Computed values

## triclinic Zr10CrW [P-1]
PBEsol results
E_f: 0.08 eV atom⁻¹

## orthorhombic Ni2Cu7 [Immm]
r2SCAN results
E_f: 0.02 eV atom⁻¹

## monoclinic PdGeS3 [C2/m]
LDA results
remark: doubtful: it includes the strain energy of another functional's geometry
E_f: -0.45 eV atom⁻¹

## tetragonal Rb2PbBr2I2 [I4/mmm]
PBEsol results
E_f: -1.39 eV atom⁻¹

## tetragonal SrCuAs [I41md]
PET-OMat-S (machine-learned potential) results
E_f: -0.76 eV atom⁻¹

## trigonal HfZr3Ti3Al [P3m1]
OFR2 results
remark: doubtful: it includes the strain energy of another functional's geometry
E_f: -0.05 eV atom⁻¹

## rhombohedral In7PAs2Sb4 [R3m]
r2SCAN results
E_f: -0.26 eV atom⁻¹

## monoclinic SrMgNiPdSi2 [P21/m]
HSE06 results
remark: doubtful: it includes the strain energy of another functional's geometry
E_f: -0.61 eV atom⁻¹

## monoclinic C7H6N2 [P21]
LDA results
remark: doubtful: it includes the strain energy of another functional's geometry
E_f: -0.06 eV atom⁻¹

## cubic Li3N [Pm-3m]
WC results
E_f: -0.36 eV atom⁻¹
experimental value: Li3N (P6/mmm): formation enthalpy = -166.1 kJ/mol (powder, high-temperature oxide melt drop solution calorimetry)

## Hf5CrCo4 [P4/mmm]
PET-OMat-S (machine-learned potential) results
E_f: -0.30 eV atom⁻¹

## Li2CuAsS4 [I-42m]
MACE-MPA-0 (machine-learned potential) results
E_f: -0.59 eV atom⁻¹

## ScCr2B6 [P6/mmm]
SevenNet-l3i5 (machine-learned potential) results
E_f: -0.55 eV atom⁻¹

## trigonal Hf4PtSe6Te4 [P3m1]
HSE06 results
remark: doubtful: it includes the strain energy of another functional's geometry
E_f: -1.15 eV atom⁻¹

## trigonal TaV2S4Se2 [P3m1]
r²SCAN+D3(BJ) results
remark: doubtful: it includes the strain energy of another functional's geometry
E_f: -1.01 eV atom⁻¹

## rhombohedral BaAgZn2 [R-3m]
vdW-DF-C09 results
E_f: -0.16 eV atom⁻¹